formula	symmetry	functional	calculated direct band gap [eV]	experiment
ordered Cd0.25Mg0.75Se0.25Te0.75	No. 38	PBEsol+D3(BJ)	1.362	-
SrAg2PbCl6	R-3	LDA	3.162	-
Ca2CuO2I	No. 166	HSE	3.835	-
ordered ZnS0.4Se0.6	No. 44	LDA	1.287	ZnS0.4Se0.6 (alloy, F-43m): band gap = 2.83 eV (film, optical transmittance)